Crystal, Symmetry, Functional, Volume [Å³ per atom], measured
Zn2CaAs2, "P-3m1, #164", PET-OMAD-S (machine-learned potential), 20.4, volume = 21.03 Å³/atom (diffraction)
LaTiNO2, Pmma, DFT (PBE), 12.5, -
wurtzite GaAs, -, r2SCAN meta-GGA, 22.8, GaAs (F-43m): volume = 22.59 Å³/atom (diffraction)
NbP, I41md, rev-vdW-DF2, 16.0, -